[DFT (r2SCAN)] Ca2ZnNAs in P21/m: atomic volume = 20 Å^3/atom
[hybrid DFT (HSE06)] Sc8Ag3AuHg2Al2 in Cm: atomic volume = 20 Å^3/atom
[DFT (PBEsol)] La2PtPdAs2 in P-6m2: atomic volume = 22 Å^3/atom
[DFT (PBEsol)] CeAl2Ge2 in P-3m1: atomic volume = 21 Å^3/atom
[DFT (PBEsol)] Sn2Zn4SiGeN8 in Pm: atomic volume = 12 Å^3/atom
[DFT (r2SCAN)] InAuCu in Imma: atomic volume = 19 Å^3/atom
[DFT (PBEsol)] Pb16CaBa7 in Pm: atomic volume = 35 Å^3/atom
[r²SCAN+SOC] TiTa2NbC4 in P4mm: atomic volume = 11 Å^3/atom
[HISS] Pd4Zr6TiHf in I4mm: atomic volume = 19 Å^3/atom
[PET-OMAD-S (machine-learned potential)] VTiTa3C5 in I4mm: atomic volume = 10 Å^3/atom
[r²SCANh] AgScFr2Cl6 in Fm-3m: atomic volume = 29 Å^3/atom
[DFT (PBEsol)] AlW4Nb5 in P4/mmm: atomic volume = 16 Å^3/atom
[PET-OMAD-S (machine-learned potential)] In2AlAs2Sb in Cm: atomic volume = 28 Å^3/atom
[DFT (r2SCAN)] CoB in Cmcm: atomic volume = 8 Å^3/atom; vs experimental value: CoB (Pnma): volume = 7.86 Å³/atom (diffraction)
[PET-MAD-S 1.6 (machine-learned potential)] Mo2As2P in Imm2: atomic volume = 17 Å^3/atom
[DFT (r2SCAN)] Hf8C2N3 in C2/m: atomic volume = 15 Å^3/atom
[DFT (r2SCAN)] Y8Ni4AlGa3 in I4/mmm: atomic volume = 21 Å^3/atom
[EAM (force field)] Pt2Co3Cu3 in C222: atomic volume = 12 Å^3/atom
[DFT (r2SCAN)] InTlF3 in C2/m: atomic volume = 19 Å^3/atom
[PET-OMat-S (machine-learned potential)] Fe4ZrSi2 in P42/mnm: atomic volume = 13 Å^3/atom
[BEEF-vdW] Ga9Cd2ZnLa3 in F222: atomic volume = 22 Å^3/atom
[DFT (r2SCAN)] ZnAuZr2 in Fmmm: atomic volume = 19 Å^3/atom
[r²SCAN+rVV10] Sn3Pd3Cu5 in Cm: atomic volume = 15 Å^3/atom
[DFT (r2SCAN)] MoMnFeAl in F-43m: atomic volume = 12 Å^3/atom
[PET-OMat-S (machine-learned potential)] Al5V4 in I4/mmm: atomic volume = 14 Å^3/atom
[SOGGA] La6C2BiSb in Fm-3m: atomic volume = 27 Å^3/atom
[r²SCAN+D3(BJ)] Hf4SeSTe6 in P3m1: atomic volume = 29 Å^3/atom
[r²SCAN+D3(BJ)-ATM] USeO5 in P21/m: atomic volume = 15 Å^3/atom; vs experimental value: volume = 15.22 Å³/atom (diffraction)
[DFT (r2SCAN)] CdZn3Ca4Ba4 in Cm: atomic volume = 40 Å^3/atom
[hybrid DFT (HSE06)] double perovskite NbScSr2O6 in P21/c: atomic volume = 13 Å^3/atom
[PET-MAD-S 1.6+D3(BJ) (machine-learned potential)] SbSeCl in P3m1: atomic volume = 28 Å^3/atom
[DFT (PBEsol)] Pt3Te8 in R-3: atomic volume = 25 Å^3/atom